Simulation summary

Within DFT (r2SCAN), rutile GeO2 [P42/mnm] is found to have a density of 6.22 g/cm³, an E_hull (compound itself excluded from the hull) of -472 meV/atom and an atomization energy per atom of 5.00 eV/atom. Experiment gives it a density of 6.24 g/cm³ (tetragonal) and a cohesive energy of 4.9919 eV per atom (tetragonal, 0 K).

delafossite CuAlO2 [R-3m] was studied in DFT (r2SCAN), where its density equals 5.14 g/cm³, its E_hull (compound itself excluded from the hull) equals -27 meV/atom and its atomization energy per atom equals 5.58 eV/atom. In the lab, CuAlO2 (R-3m) shows a density of 5.104 g/cm³ (rhombohedral, X-ray).

Within DD-RSH-CAM with spin-orbit coupling, In2TeS4 [I4/m] is found to have a computed VBM–CBM gap of 2.60 eV.

Nb2N3 [Pnma] was studied in DFT (r2SCAN), where its ΔE_f equals -1.13 eV/atom.

Within hybrid DFT (HSE06), beta-Li3TaO4 is found to have a computed smallest direct band-gap energy E_g,dir of 6.31 eV and a computed electronic band gap E_g with SOC included of 6.21 eV. Experiment gives it a smallest direct gap of 4.85 eV (diffuse reflectance).

Within at 0 K, r2SCAN, AgAlSeS [I2_12_12_1] is found to have a max. clamped EO coefficient r_ij of 2.14 pm/V, a maximum clamped n³r/ε (ε along the applied field) of 3.58 pm/V and a maximum clamped electro-optic figure of merit n³r of 29.1 pm/V.

Fe5Al3 [Im-3m] was studied in DFT (r2SCAN), where its average volume per atom equals 12.5 Å^3/atom.

Within DFT (r2SCAN), the silver magnesium indium selenide AgMgInSe3 [C222_1] is found to have an average volume per atom of 27.4 Å^3/atom.

Within DFT (r2SCAN), HoFe3Ge2 [P63/mmc] is found to have an average volume per atom of 15.7 Å^3/atom.

Within DFT (r2SCAN), Cu2InAlSe2S2(11-1) [C2] is found to have a surface energy of 0.48 J m-2.

Within a model fitted to full electron-phonon transport (PBEsol, on bands fitted to HSE06's), the barium zinc oxide BaZnO2 [P3_121] is found to have a peak directionally averaged thermoelectric power factor for electrons, predicted by a model fit to full matrix elements of 1.8 μW/(cm K²).

Within HSE06 with spin-orbit coupling where it matters, over all directions, NdZnSbO [P4/nmm] (remark: without spin-orbit coupling) is found to have an average electron effective mass of 0.20 m₀.

Within Boltzmann equation in r2SCAN+rVV10, In2TeS5 [P1] is found to have a mean relative phonon linewidth at 300 K (dispersion-corrected r2SCAN) of 9.6 %.

CaInON [Pca2_1] was studied in hybrid DFT (HSE06), where its total magnetic moment per atom equals 0.00 μ_B/atom.

Within DFT (r2SCAN), PtGe2 [Pnnm] is found to have a principal plasma energy ratio ħω_p,mid/ħω_p,max of 0.76, an integrated solar absorptance A_sol of an optically flat surface of 49 %, a light transmittance τ_v of a layer of thickness 10 nm under daylight illumination of 27 %, a plasmonic quality factor −ε_1/ε_2 at 633 nm of 0.00, a reflectance at 633 nm of 41 % and a variation of reflectance R with polarisation at 633 nm of 10 points.

Within r2SCAN+rVV10, the (001) surface of potassium lithium zinc oxide KLiZnO2 [C2/m] is found to have an ionisation energy of 3.11 eV.

Within the Boltzmann equation for a metal (on r2SCAN's electron-phonon coupling, with PBEsol's spin-orbit correction), YPd2Au4 intermetallic [I4/mmm] is found to have a r2SCAN electron mean free path at 300 K, including any spin-orbit correction of 8.1 nm, a ρ_ph(300 K) from r2SCAN with any SOC correction of 23.12 μΩ cm, a r2SCAN square-wire resistivity ρ (w = 8 nm, T = 300 K, any SOC correction included) of 36.8 μΩ cm, a Drude relaxation time at 300 K of 11.4 fs, a resistivity along the most resistive direction divided by that along the least resistive (r²SCAN, any spin-orbit correction included) of 2.21 and a lowest principal value of ρ_e-ph at 300 K from r2SCAN with any correction for spin-orbit interaction of 18.89 μΩ cm.

ScGaO3 [Pna21] was studied in r2SCAN+rVV10, at 0 K, by one route, where its P_sp equals 22.1 μC cm⁻².

Pa2Pt intermetallic [Fmmm] was studied in DFT (r2SCAN), where its ΔE_f equals -0.63 eV/atom.

the lithium tin phosphide LiSnP [R-3m] was studied in DFT (r2SCAN), where its incompressibility equals 45 GPa.

Within DFT (r2SCAN), the calcium yttrium oxide Ca2YO3 [Immm] is found to have a lowest principal value of ρ_e-ph at 300 K from r2SCAN with any correction for spin-orbit interaction of 19.64 μΩ cm.

YMn4Ga4Al4 [I4/mmm] was studied in DFT (r2SCAN), where its shear modulus μ equals 70 GPa and its modulus of elasticity equals 163 GPa.

Sr3GeN3(2-1-13) [R-3] was studied in DFT (r2SCAN), where its surface energy equals 0.86 J m-2.

the lanthanum scandium sulfide LaSc2S4 [Cmcm] was studied in DFT (r2SCAN), where its shear modulus μ equals 46 GPa and its modulus of elasticity equals 117 GPa.